{"compound": "SnPtS4", "space_group": "P-3m1", "method": "PET-OMAD-S+D3(BJ) (machine-learned potential)", "remark": "doubtful: it relaxed to a cell whose proportions differ from the given one's by over 8%", "bulk modulus B [GPa]": 61}
{"compound": "layered LiCoO2", "space_group": "R-3m", "measured": "highest zone-centre phonon 594 cm⁻¹ (powder, Raman mapping)", "method": "MACE-MPA-0+D3(BJ) (machine-learned potential)", "remark": "without LO-TO splitting", "highest-frequency Γ mode without LO–TO splitting [1/cm]": 558}
{"compound": "AlInGa4P4As2", "space_group": "Cm", "system": "(100) biaxial strain, ε = -1%", "method": "MACE-MPA-0 (machine-learned potential)", "average volume per atom [Å³/atom]": 22.3}
{"compound": "SnGe3Se2Te2", "space_group": "C2/m", "method": "MACE-MPA-0 (machine-learned potential)", "average volume per atom [Å³/atom]": 26.0}
{"compound": "zirconium(IV) chloride", "space_group": "P2/c", "system": "uniaxial [010] strain of -4.5%, laterally clamped", "method": "PBE+D3(BJ)", "ΔE vs. the undeformed cell [meV atom⁻¹]": 4.716, "uniaxial tensile stress (negative in compression) [GPa]": -1.154}
{"compound": "ZrAsF", "space_group": "P-6m2", "system": "pressurized to 2 GPa", "method": "vdW-DF-cx", "average volume per atom [Å³/atom]": 15.4}
{"compound": "CsFe2SiAs", "space_group": "I4mm", "system": "no spin", "method": "PBEsol", "lattice parameter a [Å]": 3.973, "c lattice constant [Å]": 13.84, "density ρ [g/cc]": 5.286, "mean distance to the closest neighbouring atom [Å]": 2.518}
{"compound": "HfSnS2Se2", "system": "freestanding sheet, uniaxial strain ε_yy = +3%, y in-plane and ⊥ shortest lattice vector", "method": "PBE", "remark": "doubtful", "longest S bond length in the first coordination shell [Å]": 3.060}
{"compound": "rock-salt ScN", "space_group": "Fm-3m", "measured": "smallest direct gap 2.1 eV (rock-salt)", "method": "HSE06", "remark": "doubtful: the step to a band edge, which was taken from another method's bands, may not hold here", "calculated smallest direct gap [eV]": 2.021}
{"compound": "rock-salt gallium(III) nitride", "space_group": "Fm-3m", "measured": "GaN (P63mc): volume 11.52 Å³/atom (diffraction)", "method": "PET-OMAD-S (machine-learned potential)", "average volume per atom [Å³/atom]": 9.4}
{"compound": "PZT 50/50", "space_group": "P4mm", "system": "uniaxial strain ε = -2% along [110]", "method": "PBEsol", "mean transverse strain ε_trans [%]": 0.918}
{"compound": "Mo2SeTe3", "space_group": "P3m1", "system": "pressurized to 1 GPa", "method": "GLLB-SC", "calculated electronic band gap [eV]": 0.84}
{"compound": "K2Na2OI2", "space_group": "I4/mmm", "system": "pressurized to 1 GPa", "method": "PBEsol", "calculated smallest direct gap [eV]": 1.438}
{"compound": "Sn2GeSi", "space_group": "P3m1", "method": "PBE+SOC", "average volume per atom [Å³/atom]": 29.4}
{"compound": "HfTaCSi", "space_group": "R3m", "method": "PBE", "lattice parameter a [Å]": 3.201, "c lattice constant [Å]": 20.07, "density ρ [g/cc]": 11.18, "mean distance to the closest neighbouring atom [Å]": 2.350}
{"compound": "CaPd2As2", "space_group": "I4/mmm", "system": "+3% biaxial strain in the (001) plane", "method": "PBE", "electronic density of states near the Fermi level (within about 0.2 eV) [states/eV per atom]": 0.371, "ΔE vs. the undeformed cell [meV atom⁻¹]": 8.961, "average in-plane stress (tensile positive) [GPa]": 2.459}